Computed values

| Formula | Symmetry | System | Functional | Remark | Result | observed |
|---|---|---|---|---|---|---|
| ZrMoCS | P-6m2 | ε_biax = +1% in the (0001) plane, all other strains zero | AM05 | - | electronic density of states near the Fermi level (within about 0.4 eV) 0.521 states/eV per atom | - |
| Mg3ZnO4 | Cmmm | - | GW (G₀W₀@PBE) | - | theoretical minimum direct energy gap 5.354 eV | - |
| IrNiSi2 | Pmm2 | under biaxial strain of +1% in the (001) plane | r2SCAN | - | electronic density of states near the Fermi level (within about 0.2 eV) 0.276 states/eV per atom; average electron speed at the Fermi level 5.601 10⁵ m/s | - |
| Zn5S3Te2 | R3m | uniaxial strain ∥ [11-20]: -1% | PET-MAD-S 1.6 (machine-learned potential) | - | cell volume per atom 22.9 A^3/atom | - |
| In2GaAl3P6 | Cm | - | GFN1-xTB (tight binding) | - | incompressibility 70 GPa | - |
| WMo2N3 | C2/m | - | PBEsol | without LO-TO splitting | ω_max(Γ) 632 cm⁻¹ | - |
| HgZnTe2 | R3m | - | r2SCAN | - | lattice constant a 4.481 Å; lattice parameter c 44.13 Å; theoretical density 6.765 g cm⁻³; mean nearest-neighbour distance 2.716 Å; smallest first-neighbour distance of mercury 2.807 Å; distance from Hg to its farthest first-shell neighbor 2.824 Å | - |
| Co4NiSi10 | C2/m | -0.8% uniaxial strain along [001] | GFN1-xTB (tight binding) | - | ΔE vs. the undeformed cell 0.238 meV atom⁻¹; σ (uniaxial, tension positive) -0.710 GPa | - |
| In3PAs2 | P3m1 | - | PBEsol | - | cell volume per atom 27.3 A^3/atom | - |
| Hf2ZrSe3Te3 | P3m1 | - | PBE+D3(BJ) | - | lowest Γ-point phonon frequency excluding acoustic modes (imaginary reported as negative) 20.68 cm⁻¹ | - |
| LaSn2Pb | P4/mmm | - | PBE | doubtful | average electron speed at the Fermi level 5.418 10⁵ m/s | - |
| Sc2InAlN4 | Pmmm | at p = 20 GPa | PBEsol | doubtful | one-third of the trace of the high-frequency dielectric tensor 10.61; long-wavelength refractive index n∞ averaged over polarisation directions 3.258 | - |
| WC-type MoP | - | - | PBEsol | - | elastic stiffness c13 167.8 GPa; elastic stiffness c33 517.3 GPa; elastic stiffness c44 183.8 GPa | - |
| Ta3VSe8 | P3m1 | - | PBE+D3(BJ) | - | lattice constant a 3.401 Å; lattice parameter c 24.54 Å; theoretical density 8.281 g cm⁻³; mean nearest-neighbour distance 2.566 Å | - |
| Pd2AuAg | Pmm2 | - | SevenNet-0 (machine-learned potential) | - | G_VRH 24.24 GPa; Hill-averaged Young's modulus 68.31 GPa; Poisson's ratio (Hill) 0.409; longitudinal wave velocity of the polycrystalline aggregate 3.507 km s⁻¹; transverse wave speed cT in a polycrystalline solid 1.374 km s⁻¹; θD from elastic constants 181.3 K | - |
| WO3 | Pm-3m | uniaxial strain ∥ [111]: -3% | PBE | - | lattice constant a 3.813 Å; theoretical density 6.950 g cm⁻³; mean nearest-neighbour distance 1.907 Å; smallest first-neighbour distance of oxygen 1.907 Å; distance from O to its farthest first-shell neighbor 1.907 Å; mean lateral strain ε_lat 1.108 % | unstrained WO3 (P21/c): density 7.16 g/cm³ (crystalline, approximate); unstrained WO3 (Pm-3m): a = 3.772 Å (powder) |
| Nb2ZrO6 | Immm | - | SevenNet-l3i5 (machine-learned potential) | - | cell volume per atom 11.0 A^3/atom | - |
| BaPb2Zr3O9 | Amm2 | uniaxial strain ∥ [100]: +2% | HSE06@PBE | - | theoretical band gap Eg 4.42 eV | - |
| ZnSnAs2 | P-4m2 | with the lattice vectors of ZnSnP2 | PET-OMat-S (machine-learned potential) | without LO-TO splitting | ω_max(Γ) 276 cm⁻¹ | - |
| Hf2Ta3C5 | R-3m | at 1.5 GPa | PET-MAD-S 1.6 (machine-learned potential) | - | cell volume per atom 11.5 A^3/atom | - |
| Ni8GeSi3 | Pm | - | PBE | - | lattice constant a 5.078 Å; lattice parameter b 3.751 Å; lattice parameter c 7.121 Å; theoretical density 7.669 g cm⁻³; mean nearest-neighbour distance 2.333 Å; cell angle beta (conventional cell) 90.30 deg | - |
| HfZr5Ti4Si6 | Amm2 | under biaxial strain of +1% in the (001) plane | PBE | - | lattice constant a 5.375 Å; lattice parameter b 13.61 Å; lattice parameter c 7.760 Å; theoretical density 5.819 g cm⁻³; mean nearest-neighbour distance 2.707 Å; smallest first-neighbour distance of silicon 2.709 Å | - |
| ZrSiC2 | P6_3mc | - | PBEsol | doubtful | one-third of the trace of the high-frequency dielectric tensor 18.09; long-wavelength refractive index n∞ averaged over polarisation directions 4.253 | - |
| Pb3SnRu2O9 | P4/mmm | ε_biax = +1.5% in the (110) plane, all other strains zero | PBE | - | theoretical band gap Eg 0.00 eV | - |
| Rb2PbCl6 | Fm-3m | - | SevenNet-0 (machine-learned potential) | - | longitudinal wave velocity of the polycrystalline aggregate 1.845 km s⁻¹; transverse wave speed cT in a polycrystalline solid 0.885 km s⁻¹; θD from elastic constants 92.70 K | - |
| GeSi4C5 | R3m | - | GFN1-xTB (tight binding) | - | harmonic average of the effective mass of holes over crystal directions 0.839 m₀ | - |
| LaYAl2O6 | I-42m | uniaxial strain ∥ [001]: -1.5% | MACE-MPA-0 (machine-learned potential) | - | ΔE vs. the undeformed cell 2.119 meV atom⁻¹; σ (uniaxial, tension positive) -4.231 GPa | - |
| Zr2TiN | P6_3/mmc | - | MACE-MPA-0 (machine-learned potential) | - | enthalpy of formation -0.81 eV/atom | - |
| Ta4MnZn3Al4 | Amm2 | - | PBE | - | magnetic moment per atom 0.21 μB per atom | - |
| HfMoFe2Sb2 | R3m | under biaxial strain of +1% in the (0001) plane | PBEsol | - | strain along the (0001) plane normal -0.904 % | - |
| GaS | R3m | - | HSE06@PBE | - | theoretical minimum direct energy gap 2.363 eV | GaS (P63/mmc): smallest direct gap 2.8 eV (298 K, approximate one-photon absorption edge) |
| Ga2NP | P-3m1 | - | rev-vdW-DF2 | - | theoretical density 5.745 g cm⁻³; mean nearest-neighbour distance 2.303 Å; lattice constant a 3.123 Å; lattice parameter c 6.309 Å; mean distance between the gallium site and the 3 closest atoms 2.198 Å | - |